Computed values

Al3InN4 (P-43m) | PET-OMat-S (machine-learned potential) | V/N: 11.8 A^3/atom
K<sub>2</sub>AgBi (Cmcm) | DFT-PBEsol | V/N: 34.4 A^3/atom [measured: K2AgBi (C2221): volume 35.01 Å³/atom (diffraction)]
ordered W<sub>0.25</sub>Mo<sub>0.75</sub>S<sub>2</sub> (Cm) | r²SCAN+D3(BJ) | V/N: 17.9 A^3/atom
BaSrBiNbO<sub>6</sub> (I-4) | optB88-vdW | V/N: 15.6 A^3/atom
Cd2Sn2As3P (C2) | DFT (LDA) | V/N: 26.8 A^3/atom
Sb6SSe2Te6 (Cm) | PBE+D3(BJ) | V/N: 29.3 A^3/atom
TiW<sub>6</sub> (Fmmm) | DFT-PBEsol | V/N: 15.7 A^3/atom
Al<sub>2</sub>GeSiO<sub>7</sub> (Cm) | MACE-MPA-0+D3(BJ) (machine-learned potential) | V/N: 10.6 A^3/atom
TiVSi<sub>4</sub> (F222) | DFT-PBE | V/N: 13.4 A^3/atom
ordered Zn<sub>0.5</sub>Cd<sub>0.5</sub>S<sub>0.5</sub>Se<sub>0.25</sub>Te<sub>0.25</sub> (Pm) | Stillinger-Weber (force field) | V/N: 25.1 A^3/atom
ScInAl2N4 (P3m1) | PET-OMat-S+D3(BJ) (machine-learned potential) | V/N: 12.6 A^3/atom
ordered NaTa<sub>0.5</sub>Nb<sub>0.5</sub>O<sub>3</sub> (Amm2) | DFT-PBE | V/N: 17.1 A^3/atom
vacancy-ordered double perovskite Cs<sub>2</sub>SnI<sub>6</sub> | PET-MAD-S 1.6 (machine-learned potential) | V/N: 44.9 A^3/atom [measured: volume 43.67 Å³/atom (293 K, diffraction)]
TaWN<sub>2</sub> (Imm2) | DFT-PBE | V/N: 10.6 A^3/atom
ordered SiSe<sub>0.5</sub>S<sub>1.5</sub> (Cm) | PET-OMAD-S+D3(BJ) (machine-learned potential) | V/N: 22.9 A^3/atom
InAlO3 (P63/mmc) | DFT-PBEsol | V/N: 10.9 A^3/atom
ordered Ta<sub>0.75</sub>Nb<sub>0.25</sub>AsP (Cm) | DFT-PBEsol | V/N: 16.7 A^3/atom
LiC (Immm) | DFT-PBEsol | V/N: 11.6 A^3/atom [measured: volume 11.99 Å³/atom (diffraction)]
ordered Sn<sub>0.2</sub>Si<sub>0.8</sub>C (Cm) | DFT-PBE | V/N: 11.5 A^3/atom
orthorhombic tridymite (SiO<sub>2</sub>) (C222<sub>1</sub>) | Tersoff (force field) | V/N: 15.7 A^3/atom [measured: volume 15.08 Å³/atom (diffraction)]
AuHgTeI (Pmma) | PET-OMAD-S (machine-learned potential) | V/N: 32.2 A^3/atom
rock-salt SnSe (Fm-3m) | DFT-PBEsol | V/N: 26.2 A^3/atom [measured: volume 27.27 Å³/atom (diffraction)]
Ga2Al2PAs3 (Amm2) | DFT-PBEsol | V/N: 22.2 A^3/atom
PbP<sub>6</sub> (P-1) | rev-vdW-DF2 | V/N: 20.8 A^3/atom
chalcopyrite CuAlSe<sub>2</sub> (I-42d) | DFT-r2SCAN | V/N: 21.6 A^3/atom [measured: volume 21.54 Å³/atom (diffraction)]
BeCdZnSe<sub>3</sub> (P3m1) | DFT-r2SCAN | V/N: 22.8 A^3/atom
HfSi2N4 (I-42d) | DFT-PBE | V/N: 10.6 A^3/atom
wurtzite CdS (P6<sub>3</sub>mc) | DFT-PBE | V/N: 26.2 A^3/atom [measured: volume 25.12 Å³/atom (diffraction)]
Al<sub>6</sub>PAs<sub>5</sub> (Pm) | PET-OMat-S (machine-learned potential) | V/N: 23.1 A^3/atom
BN (P-6m2) | DFT (LDA) | V/N: 8.6 A^3/atom [measured: BN (F-43m): volume 5.91 Å³/atom (diffraction)]
Pt<sub>2</sub>Pd<sub>3</sub> (C2/m) | DFT-PBEsol | V/N: 14.7 A^3/atom
LiSrB<sub>3</sub>S<sub>6</sub> (Cc) | PBE+D3 | V/N: 20.6 A^3/atom [measured: volume 20.75 Å³/atom (diffraction)]